Calculated properties

When NNbV$_{2}$ [C2/m, No. 12] is calculated with HISS, the calculated band gap is 0.00 eV. Experimentally, MgSc2Se4 (Fd-3m) has a band gap of 2.3 eV (powder, optical absorption). We ran r²SCAN+rVV10 on magnesium scandium selenide [R-3m, No. 166] and found that its calculated band gap is 1.73 eV. We ran HSE06 hybrid DFT on SeSiY$_{2}$ [P4/mmm, No. 123] and found that its calculated band gap is 0.00 eV. We ran HSE06 hybrid DFT on Cs3NbSeTe3 [R3m] and found that its calculated band gap is 2.13 eV. When CdGa4P4Se [R3m] is calculated with M06-2X, the calculated band gap is 4.52 eV. When AlNTa [P4/nmm, No. 129] is calculated with r2SCAN meta-GGA, the calculated band gap is 0.00 eV. When BaGePd$_{2}$ [R-3m, No. 166] is calculated with BEEF-vdW, the calculated band gap is 0.00 eV. Experiment gives Rb2SnCl6 (Fm-3m) an optical gap of 4.42 eV (powder, diffuse reflectance). When vacancy-ordered double perovskite Rb2SnCl6 [Fm-3m] is calculated with HSE06 hybrid DFT, the calculated band gap is 3.89 eV.